Simulation summary

formula	symmetry	functional	remark	result	experimental value
AgMg<sub>2</sub>GaS<sub>4</sub>	I-42m	DFT-HSE06	-	calculated least direct gap 3.33 eV; calculated band gap with spin-orbit coupling 3.25 eV	-
MgZnO<sub>2</sub>	R-3m	HSEsol	-	calculated least direct gap 4.97 eV; density 5.44 g/cm³; energy above competing phases 50 meV/atom	MgZnO2 (alloy, P63mc): band gap 4.5 eV (film)
In5As4P	R3m	DFT-HSE06	-	calculated least direct gap 0.50 eV; calculated band gap with spin-orbit coupling 0.38 eV	-
Cs<sub>2</sub>NaTaTe<sub>4</sub>	Fddd	DFT-HSE06	-	calculated least direct gap 2.18 eV	-
CdZnAsI	Pna21	r2SCANh	-	calculated least direct gap 2.01 eV; density 5.20 g/cm³; energy above competing phases 6 meV/atom	-
K<sub>2</sub>TiTe<sub>3</sub>	C2/m	DFT-HSE06	-	calculated least direct gap 1.45 eV; calculated band gap with spin-orbit coupling 1.17 eV	-
Rb<sub>3</sub>Cr<sub>7</sub>O<sub>12</sub>	C2/m	DFT-HSE06	-	calculated least direct gap 3.62 eV	-
TiSn<sub>2</sub>O<sub>4</sub>	P4<sub>2</sub>/mbc	DFT-HSE06	-	calculated least direct gap 2.00 eV; calculated band gap with spin-orbit coupling 1.95 eV	band gap 1.5 eV (powder, surface photovoltage spectroscopy), optical gap 1.5 eV (roughly, the onset of the photovoltage, at an unstated temperature, by surface photovoltage spectroscopy, on a powder)
Cd<sub>2</sub>TiTe<sub>4</sub>	I-4	DFT-HSE06	-	calculated least direct gap 1.76 eV	-
Hg<sub>2</sub>Br<sub>3</sub>F	C2/m	DFT-HSE06	-	calculated least direct gap 3.47 eV; calculated band gap with spin-orbit coupling 3.19 eV	-
LiCu<sub>2</sub>SbO<sub>4</sub>	C2/c	DFT-HSE06	-	calculated least direct gap 1.95 eV; calculated band gap with spin-orbit coupling 1.91 eV	-
AgBiF4	I41/amd	DFT-HSE06	-	calculated least direct gap 4.86 eV; calculated band gap with spin-orbit coupling 4.13 eV	-
PbMg2ZrO6	R-3	DFT-HSE06	-	calculated least direct gap 3.46 eV; calculated band gap with spin-orbit coupling 3.42 eV	-
In2TiWB4O6N4	P312	DFT-HSE06	-	calculated least direct gap 2.67 eV; calculated band gap with spin-orbit coupling 2.48 eV	-
TlBa<sub>2</sub>SmO<sub>5</sub>	Pnma	DFT-HSE06	4f levels left out	calculated least direct gap 2.13 eV; calculated band gap with spin-orbit coupling 2.05 eV	-
GaAlS<sub>3</sub>	P31c	DFT-HSE06	-	calculated least direct gap 3.28 eV	-